CuPdY2 in Fm-3m
functional: PBE
volume: 21 Å³/atom

actinium (Ac) in Fm-3m
functional: r2SCAN
volume: 46 Å³/atom

AgIrLaGe2 in P4/nmm
functional: r2SCAN
volume: 20 Å³/atom

La2TeI2 in R-3m
functional: vdW-DF-cx
volume: 38 Å³/atom

NiCo2Ta in P4/mmm
functional: r2SCAN
volume: 12 Å³/atom

SnMgLaSb in P4/nmm
functional: r2SCAN
volume: 28 Å³/atom

β-zirconium nitride bromide
functional: HSE06+D3
volume: 18 Å³/atom
observed: ZrNBr (Pmmn): volume = 21.37 Å³/atom (diffraction)

SrBe2Si2O7 in Pmn21
functional: r2SCAN
volume: 11 Å³/atom